Simulation summary

Sr2CoB2O6 [C2/m], Lu_Sr defect, 1 in 6 | r2SCAN meta-GGA (remark: not the ground state) | computed widest gap near the Fermi level 1.336 eV | computed gap between filled and empty levels 0.000 eV; vs observed: undoped Sr2CoB2O6 (C2/m): band gap = 3.5 eV (powder, UV-vis diffuse reflectance)
Zn2SnSiP4 [I-4], Ge_Si defect, 1 in 5 | r2SCAN meta-GGA | computed widest gap near the Fermi level 1.482 eV | computed gap between filled and empty levels 1.482 eV
Ca2Ru3O8 [P1] | HSE06 hybrid DFT | computed widest gap near the Fermi level 1.439 eV | computed gap between filled and empty levels 1.439 eV | largest spin moment on one atom 1.294 μB
AlB4N4As [I-4m2], Vac_As⁰ defect, 50-atom cell | DFT-LDA | computed widest gap near the Fermi level 1.503 eV | computed gap between filled and empty levels 0.000 eV
Sr2MoO5 [C2/m] | DD-r²SCANH+SOC | computed widest gap near the Fermi level 5.361 eV | computed gap between filled and empty levels 5.361 eV
BaBOF3 [P2_1/c], Cl_F defect (site 1 of 3), 1 in 24 | HISS (remark: doubtful: the cell isn't fully relaxed) | computed widest gap near the Fermi level 9.401 eV | computed gap between filled and empty levels 9.401 eV
Sr3Cr2O8 [C2], Vac_Sr⁰ defect (10-fold site), 26-atom cell | r2SCAN meta-GGA | computed widest gap near the Fermi level 2.198 eV | computed gap between filled and empty levels 0.000 eV
Cs2SnCl4Br2 [I4/mmm] | HSE06 hybrid DFT (remark: doubtful) | computed widest gap near the Fermi level 3.284 eV
SiCl2 [Pnma], Bi_Si defect, 1 in 8 | DFT-LDA (remark: doubtful) | computed widest gap near the Fermi level 1.391 eV
GaAl2BAs4 [Pmm2] | DFT (PBEsol) | computed widest gap near the Fermi level 0.585 eV | computed gap between filled and empty levels 0.585 eV
BaMnPtO6 [P312], H_i⁰ defect, 27-atom cell | r2SCAN meta-GGA | computed widest gap near the Fermi level 1.288 eV | computed gap between filled and empty levels 0.022 eV
Rb2SeF4Br2 [I4/mmm], Se_i⁰ defect, 36-atom cell | r2SCAN meta-GGA | computed widest gap near the Fermi level 1.990 eV | computed gap between filled and empty levels 1.990 eV
NaCrSe2 [P-3m1], Se_i⁰ defect, 36-atom cell | HSE06+SOC | computed widest gap near the Fermi level 1.300 eV | computed gap between filled and empty levels 1.300 eV | net spin moment of the cell 27 μB | largest spin moment on one atom 3.198 μB | largest orbital moment on one atom, in size 0.013 μB
calcite CaCO3, B_C defect, 1 in 8 | HSE06 hybrid DFT | computed widest gap near the Fermi level 5.565 eV | computed gap between filled and empty levels 1.516 eV | net spin moment of the cell 1 μB | largest spin moment on one atom 0.249 μB
ScAl3N4 [Amm2], P_N defect (next to 4 Al), 1 in 32 | r2SCAN meta-GGA | computed widest gap near the Fermi level 2.808 eV | computed gap between filled and empty levels 2.808 eV
Cd3ZnS3Se [Amm2] | HSE06 hybrid DFT | computed widest gap near the Fermi level 1.811 eV | computed gap between filled and empty levels 1.811 eV
MgGeP2 [I-42d], Si_Ge defect, 1 in 10 | HISS | computed widest gap near the Fermi level 2.386 eV | computed gap between filled and empty levels 2.386 eV; vs observed: undoped MgGeP2 (sphalerite, F-43m): band gap = 2.0 eV
Cu2CdSnSe3Te [Cm], Ni_Cu defect, 12.5% Ni | HSE06 hybrid DFT (remark: doubtful: the moment doesn't fit the electron count, so bands are partly filled on this k-mesh) | computed widest gap near the Fermi level 0.446 eV | computed gap between filled and empty levels 0.000 eV | net spin moment of the cell 2 μB | largest spin moment on one atom 1.499 μB
GeSb2Te4 [R3m], Cd_Sb defect (site 1 of 2), 1 in 8 | SOGGA11 | computed widest gap near the Fermi level 0.223 eV | computed gap between filled and empty levels 0.000 eV
RbKS [Pnma], Na_Rb defect, 1 in 8 | HSE06 hybrid DFT | computed widest gap near the Fermi level 3.205 eV | computed gap between filled and empty levels 3.205 eV
SnSb2Te4 [R-3m] | r²SCAN+rVV10 | computed widest gap near the Fermi level 0.386 eV | computed gap between filled and empty levels 0.386 eV
InGa5P2As4 [Pmm2], Hg_Ga defect (site 1 of 5), 1 in 10 | HSE06 hybrid DFT | computed widest gap near the Fermi level 1.111 eV | computed gap between filled and empty levels 0.000 eV
eulytine (Bi4Si3O12), vanadium-on-bismuth substitution, 1 in 8 | DD-PBE0 (remark: doubtful) | computed widest gap near the Fermi level 4.086 eV; vs observed: undoped Bi4Si3O12 (I-43d): optical gap = 4.35 eV (single crystal, transmission cut-off wavelength)
SrYCuSe3 [P21/m] | HSE06 hybrid DFT | computed widest gap near the Fermi level 1.550 eV | computed gap between filled and empty levels 1.550 eV